First-principles data

Calculations on Ta$_{2}$Se (space group P4/nmm, #129) (+3% isotropic strain within the (001) plane) with DFT (r2SCAN) yield a calculated band gap of 0.0 eV. Experiment gives unstrained Ta2Se (P4/nmm) a band gap of 0 eV (a metal, no gap). Calculations on Sc2VZnN (space group P4/mmm) with DFT (PBEsol) yield an elastic constant C$_{13}$ of 81.99 GPa, an elastic constant C$_{33}$ of 329.3 GPa, an elastic constant C$_{44}$ of 87.69 GPa, a largest atomic spin magnetic moment of 0.879 μB, a direction-averaged Drude plasma frequency of 2.848 eV and an in-plane Drude plasma frequency of 2.407 eV.